Simulation summary

crystal; space group; case; theory; remark; volume [Å³ per atom]; measured
Al6Te7Se; Pm; at 1 GPa; rev-vdW-DF2; -; 25.7; -
C₅H₁₀N₂NiO₈; P1̄; at 4 GPa; rVV10; doubtful: the cell isn't fully relaxed; 8.2; C5H10N2NiO8 (P-1) at ambient pressure: volume = 9.37 Å³/atom (200 K, diffraction)
NbZr₃C₂N₂; R3̄m; -; optPBE-vdW; -; 12.3; -
GeSi₅; P2/c; +2% biaxial strain in the (001) plane; BEEF-vdW; -; 21.4; -
Cu₂SiS₄; I4̄2m; -; r2SCAN meta-GGA; -; 18.9; -
Ca2AgPd3Al4; P-4m2; -; GGA-PBEsol; -; 18.9; -
GaInSe₂; P4/mmm; -; GGA-PBEsol; -; 22.4; -
TiHf₂Te₆; C2/m; +2% biaxial strain in the (100) plane; r²SCAN+D3(BJ); -; 30.9; -